{"formula": "CoPtCu", "sg": "P3m1, no. 156", "xc": "GGA-PBE", "density of electronic states g(E) within roughly 0.2 eV on either side of the Fermi level [states/eV per atom]": 0.929, "avg. Fermi velocity vF [10⁵ m/s]": 3.681, "spin polarisation of the electronic states near the Fermi level [%]": -63.16, "maximum local spin moment [Bohr magnetons]": 1.742}
{"formula": "TiAl2", "sg": "Cmmm", "case": "-0.75% biaxial strain in the (001) plane", "xc": "r²SCAN", "density of electronic states g(E) within roughly 0.2 eV on either side of the Fermi level [states/eV per atom]": 0.380}
{"formula": "AgAl", "sg": "P-6m2", "case": "+1% biaxial strain in the (0001) plane", "xc": "PBE+SOC", "density of electronic states g(E) within roughly 0.2 eV on either side of the Fermi level [states/eV per atom]": 0.251, "avg. Fermi velocity vF [10⁵ m/s]": 9.756}
{"formula": "Ag3AuCu2Sn2", "sg": "Amm2, no. 38", "case": "at 15 GPa", "xc": "GGA-PBE", "density of electronic states g(E) within roughly 0.2 eV on either side of the Fermi level [states/eV per atom]": 0.254}
{"formula": "Fe2Ni2O", "sg": "Cmmm, no. 65", "xc": "GGA-PBE", "density of electronic states g(E) within roughly 0.2 eV on either side of the Fermi level [states/eV per atom]": 0.676, "spin polarisation of the electronic states near the Fermi level [%]": -57.39, "maximum local spin moment [Bohr magnetons]": 2.939}
{"formula": "PbGe3", "sg": "P-4m2", "xc": "GGA-PBEsol", "density of electronic states g(E) within roughly 0.2 eV on either side of the Fermi level [states/eV per atom]": 0.115}
{"formula": "ZnPb3", "sg": "I4/mmm, no. 139", "xc": "r²SCAN", "density of electronic states g(E) within roughly 0.2 eV on either side of the Fermi level [states/eV per atom]": 0.519, "avg. Fermi velocity vF [10⁵ m/s]": 9.839, "relative total energy (Fm-3m phase taken as zero) [meV atom⁻¹]": -1.92}
{"formula": "L10 CoPt", "xc": "MS2", "density of electronic states g(E) within roughly 0.2 eV on either side of the Fermi level [states/eV per atom]": 0.716, "avg. Fermi velocity vF [10⁵ m/s]": 5.096, "spin polarisation of the electronic states near the Fermi level [%]": -44.13, "maximum local spin moment [Bohr magnetons]": 1.956, "measured": "ordered moment = 1.7 μB (for Co, on a powder)"}
{"formula": "ZrMoN2", "sg": "P-6m2, no. 187", "case": "+1% biaxial strain in the (0001) plane, other dimensions held", "xc": "vdW-DF-cx", "density of electronic states g(E) within roughly 0.2 eV on either side of the Fermi level [states/eV per atom]": 0.430, "avg. Fermi velocity vF [10⁵ m/s]": 4.407, "total energy per atom referenced to zero strain [meV atom⁻¹]": 4.821, "mean in-plane stress σ∥ (positive = tensile) [GPa]": 5.714}
{"formula": "B2NAs", "sg": "R3m, no. 160", "xc": "GGA-PBE", "density of electronic states g(E) within roughly 0.2 eV on either side of the Fermi level [states/eV per atom]": 0.048}
{"formula": "antiperovskite Co3SnC", "xc": "GGA-PBEsol", "density of electronic states g(E) within roughly 0.2 eV on either side of the Fermi level [states/eV per atom]": 0.815, "spin polarisation of the electronic states near the Fermi level [%]": -7.12, "maximum local spin moment [Bohr magnetons]": 0.490}
{"formula": "ordered Hf0.5Ti0.5N", "sg": "P4/mmm, no. 123", "case": "+2.4% shear strain between [100] and [001]", "xc": "LDA", "density of electronic states g(E) within roughly 0.2 eV on either side of the Fermi level [states/eV per atom]": 0.381, "avg. Fermi velocity vF [10⁵ m/s]": 7.774, "total energy per atom referenced to zero strain [meV atom⁻¹]": 2.482, "stress in shear [GPa]": 3.420}
{"formula": "CrMnSe2", "sg": "P4/mmm, no. 123", "xc": "WC", "density of electronic states g(E) within roughly 0.2 eV on either side of the Fermi level [states/eV per atom]": 0.484, "avg. Fermi velocity vF [10⁵ m/s]": 5.512, "spin polarisation of the electronic states near the Fermi level [%]": 35.04, "maximum local spin moment [Bohr magnetons]": 4.216}
{"formula": "LaTi2S4I", "sg": "P4/mmm, no. 123", "case": "on the lattice of YTi2S4I", "xc": "LDA", "density of electronic states g(E) within roughly 0.2 eV on either side of the Fermi level [states/eV per atom]": 0.490}
{"formula": "TiCrB3", "sg": "Cmcm, no. 63", "case": "on the lattice of TiMoB3", "xc": "optB88-vdW", "density of electronic states g(E) within roughly 0.2 eV on either side of the Fermi level [states/eV per atom]": 0.439, "spin polarisation of the electronic states near the Fermi level [%]": 39.16, "maximum local spin moment [Bohr magnetons]": 1.302}
{"formula": "VPd3", "sg": "I4/mmm, no. 139", "case": "on the lattice of MnPd3", "xc": "LAK", "density of electronic states g(E) within roughly 0.2 eV on either side of the Fermi level [states/eV per atom]": 0.673, "spin polarisation of the electronic states near the Fermi level [%]": 31.05, "maximum local spin moment [Bohr magnetons]": 1.925}
{"formula": "Nb6AlAs", "sg": "Pm-3", "xc": "optB88-vdW", "density of electronic states g(E) within roughly 0.2 eV on either side of the Fermi level [states/eV per atom]": 1.166}
{"formula": "Ti2Ta2VN5", "sg": "I4mm, no. 107", "xc": "RPBE", "density of electronic states g(E) within roughly 0.2 eV on either side of the Fermi level [states/eV per atom]": 0.497}
{"formula": "NiAs-type PtBi", "xc": "LDA", "density of electronic states g(E) within roughly 0.2 eV on either side of the Fermi level [states/eV per atom]": 0.465, "avg. Fermi velocity vF [10⁵ m/s]": 8.865}
{"formula": "RhCo", "sg": "P3m1, no. 156", "case": "-1.2% biaxial strain in the (0001) plane", "xc": "GGA-PBEsol", "density of electronic states g(E) within roughly 0.2 eV on either side of the Fermi level [states/eV per atom]": 1.219, "avg. Fermi velocity vF [10⁵ m/s]": 3.112, "spin polarisation of the electronic states near the Fermi level [%]": -9.63, "maximum local spin moment [Bohr magnetons]": 1.625, "total energy per atom referenced to zero strain [meV atom⁻¹]": 6.447, "mean in-plane stress σ∥ (positive = tensile) [GPa]": -7.157}
{"formula": "δ-NbN", "case": "on the lattice of ZrN", "xc": "GGA-PBE", "density of electronic states g(E) within roughly 0.2 eV on either side of the Fermi level [states/eV per atom]": 0.561, "avg. Fermi velocity vF [10⁵ m/s]": 7.246, "Voigt–Reuss–Hill shear modulus [GPa]": 88.80, "modulus of elasticity (Hill average) [GPa]": 228.3, "elastic modulus C11 [GPa]": 355.3, "elastic modulus C12 [GPa]": 88.11, "measured": "unstrained NbN (Fm-3m): shear modulus = 165 GPa (Voigt average of elastic constants measured by neutron scattering), Young's modulus = 400 GPa (sound velocity), C11 = 608 GPa (295 K, neutron scattering), C12 = 134 GPa (295 K, neutron scattering)"}
{"formula": "TiBiFe2O6", "sg": "R3, no. 146", "xc": "GGA-PBEsol", "density of electronic states g(E) within roughly 0.2 eV on either side of the Fermi level [states/eV per atom]": 0.778, "spin polarisation of the electronic states near the Fermi level [%]": 17.89, "maximum local spin moment [Bohr magnetons]": 3.539}
{"formula": "Ta2MoVC4", "sg": "R-3m, no. 166", "case": "+1.5% biaxial strain in the (0001) plane, other dimensions held", "xc": "GGA-PBEsol", "density of electronic states g(E) within roughly 0.2 eV on either side of the Fermi level [states/eV per atom]": 0.368, "total energy per atom referenced to zero strain [meV atom⁻¹]": 10.87, "mean in-plane stress σ∥ (positive = tensile) [GPa]": 11.20}
{"formula": "HfTa2NbC4", "sg": "P2/m, no. 10", "case": "+3% shear strain between [010] and [001]", "xc": "r²SCAN", "remark": "doubtful: a label or description may not fit the structure that was computed", "density of electronic states g(E) within roughly 0.2 eV on either side of the Fermi level [states/eV per atom]": 0.302, "total energy per atom referenced to zero strain [meV atom⁻¹]": 7.110, "stress in shear [GPa]": 6.609}